DFT results

Within hybrid DFT (HSE06), a (100) slab of tetragonal AlB$_2$N$_2$P [No. 119] (5.9 Å slab) (remark: doubtful: the cells may differ in a second way, such as a distortion that only some of them made, so their differences needn't come from the stated change) is found to have an ionization potential of 5.2 eV. Within DFT (r2SCAN), hexagonal HfNbCS [No. 187] is found to have a volume of 14 Å³/atom. A neutral N vacancy (site 7 of 8) in InGa6AlN8 [P3m1] (48-atom cell) was studied in B1WC (remark: doubtful: the k-mesh, or the interpolation on it, may be too coarse), where its net spin moment of the cell equals 0.500 μB and its largest spin moment on one atom equals 0.060 μB. Ir substituting for Pb in galena (PbS) [Fm-3m] (1 in 16) was studied in DFT (r2SCAN), where its largest spin moment on one atom equals 0.287 μB. A neutral Al vacancy in tetragonal LaGa$_6$Al [No. 123] (32-site supercell) was studied in DFT (PBEsol), where its density of states within about 0.4 eV of the Fermi level equals 0.370 states/eV per atom. Within r2SCANh, a neutral S self-interstitial in monoclinic KAgCdS$_2$ [No. 13] (30-site supercell) is found to have a theoretical widest gap near the Fermi level of 2.961 eV and a theoretical gap between filled and empty levels of 2.961 eV. Measurements on undoped KAgCdS2 (alloy, P-3m1) find a band gap of 1.92 eV (diffuse reflectance). A (110) slab of orthorhombic Zr$_3$ZnO [No. 63] (12.9 Å slab) was studied in DFT (r2SCAN), where its mean distance to the nearest neighbour equals 2.341 Å, its distance between the film's outermost nuclei equals 11.66 Å and its shortest distance between two atoms equals 2.120 Å. Within DFT (r2SCAN), Pb at the Ga position in Nb$_2$GaC MAX phase [No. 194] (1/8 substitution) is found to have a density of states within about 0.4 eV of the Fermi level of 0.407 states/eV per atom. A neutral Zr vacancy in tetragonal ZrVPt$_6$ [No. 123] (pure-element reservoirs, 32-atom supercell) was studied in DFT (PBEsol), where its formation energy equals 4.0 eV. A neutral Ga self-interstitial in orthorhombic La$_5$Pd$_2$Ga [No. 69] (32-site supercell) was studied in HISS, where its density of states within about 0.4 eV of the Fermi level equals 0.741 states/eV per atom. Within HSE12s+SOC, tetragonal HfSb$_2$ [No. 129] (remark: doubtful) is found to have a density of states within about 0.4 eV of the Fermi level of 0.295 states/eV per atom. monoclinic TaW$_4$S$_8$Se$_2$ [No. 8] was studied in r2SCAN+D3(BJ), where its mean spacing of the layers equals 6.191 Å. rhombohedral TiSi$_5$C$_6$ [No. 146] was studied in DD-RSH-CAM, where its theoretical widest gap near the Fermi level equals 2.942 eV and its theoretical gap between filled and empty levels equals 2.942 eV. Within PET-MAD-S 1.6 (machine-learned potential), a (10$\bar{1}$0) slab of hexagonal Mg$_2$Ni$_3$P [No. 194] (4.2 Å slab) is found to have a surface energy of 1.7 J/m2. Within vdW-DF3-opt1, a (10$\bar{1}$0) slab of hexagonal Au$_2$Cu [No. 189] (6.5 Å slab) is found to have a work function of 5.3 eV. Within B1WC, Te substituting for Se (site 2 of 3) in Zn6SSe5 [Pmm2] (1 in 10) is found to have a theoretical widest gap near the Fermi level of 2.217 eV and a theoretical gap between filled and empty levels of 2.217 eV. Within MACE-MPA-0 (machine-learned potential), Cr substituting for Cu in CuTi2Te4 [I41/amd] (1 in 4) is found to have a substitution energy of 0.8 eV. Within BEEF-vdW, a neutral Y vacancy (next to 3 Ge, 2 Se and 1 Te) in monoclinic Y$_6$Ge$_3$Se$_2$Te [No. 12] (36-site supercell) is found to have a density of states within about 0.4 eV of the Fermi level of 0.365 states/eV per atom. Within rev-vdW-DF2, a (001) thin film of CaTiF$_6$ (about 8 Å thick, with hydrogen in place of the outermost fluorine) is found to have an electron affinity of 4.4 eV. orthorhombic Sr$_2$ZnO$_3$ [No. 71] was studied in mBEEF, where its volume equals 15 Å³/atom. Within hybrid DFT (HSE06), a (010) slab of monoclinic Ag$_2$In$_5$Sn [No. 8] (4.8 Å slab) (remark: doubtful) is found to have a density of states within about 0.2 eV of the Fermi level of 0.339 states/eV per atom. Within DFT (PBEsol), a neutral Pd-on-Ag antisite in PdAg2GaF6 [P-1] (30-atom cell, from the pure elements) is found to have a formation energy of 1.1 eV. Se at the O position in rhombohedral Sr$_4$NiO$_6$ [No. 167] (8.33% Se doping) was studied in LDA+U (remark: doubtful: the moment doesn't fit the electron count, so bands are partly filled on this k-mesh), where its net spin moment of the cell equals 0.667 μB and its largest spin moment on one atom equals 0.556 μB. Within DFT (PBEsol), cubic RuPdAs [No. 216] is found to have a formation energy of -0.2 eV/atom. Fe at the Sn position in A15 Nb$_3$Sn (1/8 substitution) was studied in hybrid DFT (HSE06) (remark: doubtful), where its largest spin moment on one atom equals 3.280 μB. Within SevenNet-0 (machine-learned potential), Y2Hf2N3 [C2/m] is found to have a volume of 15 Å³/atom. Within DFT (r2SCAN), a (010) slab of monoclinic Zr$_2$CoNi [No. 11] (6.0 Å slab) is found to have a mean distance to the nearest neighbour of 2.540 Å, a distance between the film's outermost nuclei of 3.994 Å and a shortest distance between two atoms of 2.510 Å. Ti substituting for In (Ti_{In}) in InGaAl₂P₄ [Amm2, #38] (1 out of 4) was studied in DD-r2SCANH, where its theoretical gap between filled and empty levels equals 1.367 eV, its net spin moment of the cell equals 1 μB and its largest spin moment on one atom equals 0.827 μB. A (10$\bar{1}$0) slab of hexagonal MgYZn [No. 189] (19.3 Å slab) was studied in vdW-DF-cx (remark: doubtful: it includes the strain energy of another functional's geometry), where its surface energy equals 1.6 J/m2. Within DFT (r2SCAN), a (010) slab of orthorhombic BaCu$_2$Te$_2$ [No. 62] (4.4 Å slab) is found to have an electron affinity of 2.5 eV. The (001) surface of Zr2IrP [P21/m] (21.2 Å film) was studied in BEEF-vdW, where its theoretical band gap equals 0.0 eV. ScNiSn [P-62m] was studied in MACE-MPA-0 (machine-learned potential), where its formation energy equals -0.7 eV/atom.